Calculated properties

With PBE+D3(BJ), we obtain for hcp zinc (space group P6<sub>3</sub>/mmc) a cell volume per atom of 14.3 A^3/atom. When it is measured, the volume is 15.21 Å³/atom (diffraction).